Calculated properties

crystal, space group, system, functional, remark, highest optical phonon frequency at Γ [1/cm], measured
PtAg, R3̄m, on the lattice of PtPd, MACE-MPA-0 (machine-learned potential), without LO-TO splitting, 216, -
InGa₂N₂As, Imm2, +0.75% biaxial strain in the (001) plane, DFT (PBEsol), without LO-TO splitting, 519, -
Cu2ZnPbS4, I-42m, -, SevenNet-0 (machine-learned potential), without LO-TO splitting, 268, -
LuPd, Cmcm, -, DFT (r2SCAN), without LO-TO splitting, 154, -
KRhSe₂, P3̄m1, -, PET-OMat-S (machine-learned potential), without LO-TO splitting, 223, -
CdZn₃Se₃Te, Cm, +3% uniaxial strain along [001], DFT (r2SCAN), without LO-TO splitting, 199, -
Ag₂CdGeSe₃Te, Cm, -0.8% biaxial strain in the (010) plane, DFT (PBEsol), without LO-TO splitting, 257, -
CoSc₃N, Pm3̄m, -, hybrid DFT (HSE06), without LO-TO splitting, 443, -
Ta2HfAl9, Fmmm, -, DFT (PBEsol), without LO-TO splitting, 371, -
InVO₄, Cmcm, +0.75% biaxial strain in the (100) plane, DFT (r2SCAN), without LO-TO splitting, 941, unstrained InVO4 (Cmcm): highest zone-centre phonon 918 cm⁻¹ (Raman)
Ir2CuGa, Fm-3m, -, DFT (r2SCAN), without LO-TO splitting, 227, -
Ti₂MoGe₂Si₄, C222, -, MACE-MPA-0 (machine-learned potential), without LO-TO splitting, 371, -
Ti₂Pt₂Ag₂InAl, P4̄m2, -, DFT (r2SCAN), without LO-TO splitting, 285, -
VTiSiC₃, P3m1, +1.2% shear strain between [11-20] and [1-100], DFT (PBEsol), without LO-TO splitting, 781, -
LiK2AlCl6, Fm-3m, -, SevenNet-0 (machine-learned potential), without LO-TO splitting, 345, -
Sc₂Cu₃In₂, R3̄m, -, DFT (PBEsol), without LO-TO splitting, 238, -
Zn₂Sc₆O, Fm3̄m, -, HSEsol, without LO-TO splitting, 450, -
Pb3MgSeTe3, Amm2, -, DFT (PBEsol), without LO-TO splitting, 192, -
TiNb, Fd3̄m, -, PET-OMAD-S (machine-learned potential), without LO-TO splitting, 226, -
Mg4CuGa, I422, -, DFT (LDA), without LO-TO splitting, 285, -
Kr, P6₃/mmc, at 3 GPa, optB86b-vdW, without LO-TO splitting, 109, -
K2ZnGeCl6, R3, -, PET-OMAD-S (machine-learned potential), without LO-TO splitting, 342, -
Nb₅Fe, P4/mmm, "+1.6% biaxial strain in the (001) plane, other dimensions held", MACE-MPA-0 (machine-learned potential), without LO-TO splitting, 219, -
MoZn₄, Im3̄m, -, WC, without LO-TO splitting, 319, -